Computed values

| Crystal | Symmetry | System | expt. | Method | Remark | Result |
|---|---|---|---|---|---|---|
| isokite (CaMgPO4F) | - | - | density 3.27 g/cm³ (isokite) | r²SCAN | - | lattice parameter along the a axis 6.517 Å; unit-cell parameter b 8.733 Å; unit-cell parameter c 6.917 Å; density ρ 3.256 g/cm3; average nearest-neighbour interatomic distance 1.713 Å; cell angle beta (conventional cell) 112.5 deg |
| Ta2AlCo5 | C222 | -1.2% [100] uniaxial strain | - | MACE-MPA-0 (machine-learned potential) | - | E_strained − E_unstrained 1.347 meV/atom; uniaxial stress σ (positive in tension) -2.851 GPa |
| Ca2RhNiZn | Imm2 | at 6 GPa | - | r²SCAN | - | mean atomic volume 18 Å3/atom |
| KScSe2 | R-3m | - | - | HSE06 | - | calculated energy band gap 2.4 eV |
| Na2Li2Cl3Br | P4/mmm | - | - | PBEsol | doubtful: the cell and its end members may not have kept one structure | ΔE_mix vs. Pm-3m Li4Cl3Br and Pm-3m Na4Cl3Br 30.39 meV/atom |
| HgSnCl6 | R-3 | - | - | LDA | - | effective mass of electrons 0.33 m0 |
| PtZn2Cu4 | I4/mmm | - | - | r²SCAN | - | formation energy from the elements -0.2 eV atom⁻¹ |
| NbVO5 | Pmn21 | - | - | HSE06+D3(BJ) | - | calculated energy band gap 3.4 eV |
| Ta2Co | I4/mcm | - | - | EAM (force field) | - | lowest q = 0 optical phonon frequency ν_opt (minus sign if imaginary) 68.14 cm⁻¹ |
| Cu6SiO8 | F-43m | - | - | r²SCAN | - | density ρ 4.163 g/cm3; average nearest-neighbour interatomic distance 1.816 Å; lattice parameter along the a axis 9.500 Å; Cu-site bond length averaged over the 2 nearest neighbours 1.907 Å |
| ZnGaSnBi3 | C2 | - | - | HSE06 | - | density of states within about 0.4 eV of the Fermi energy 0.113 states/eV per atom |
| WMoN2 | P3m1 | - | - | MS-PBEl | - | basal-plane ρλ 10.62 10⁻¹⁶ Ω m²; ρλ product along [001] 7.138 10⁻¹⁶ Ω m² |
| Cs2SnP2 | Ibam | - | - | r²SCAN | - | calculated energy band gap 1.6 eV |
| hcp Ru | P63/mmc | - | shear modulus 175 GPa (298 K), Young's modulus 430 GPa, C11 576.3 GPa, C12 187.4 GPa (hexagonal, single crystal, 293 K, ultrasonic) | LDA | - | density of states within about 0.2 eV of the Fermi energy 0.776 states/eV per atom; mean Fermi speed 6.717 10⁵ m/s; G_VRH 228.8 GPa; Hill-averaged Young's modulus 569.0 GPa; single-crystal elastic constant C11 663.2 GPa; single-crystal elastic constant C12 211.9 GPa |
| KCu2VO4 | I-42m | - | - | SevenNet-l3i5 (machine-learned potential) | - | lowest q = 0 optical phonon frequency ν_opt (minus sign if imaginary) -41.96 cm⁻¹ |
| ScS2 | C2/m | - | - | r²SCAN | - | static k value 14 |